LiMgAs (F-43m): calculated and measured properties

Lattice constant a: calculated: PBE 6.204 Å; r2SCAN 6.157 Å; PBEsol 6.153 Å | lab: 6.21 Å; 6.19 Å (experimental value quoted from Pearson's Handbook)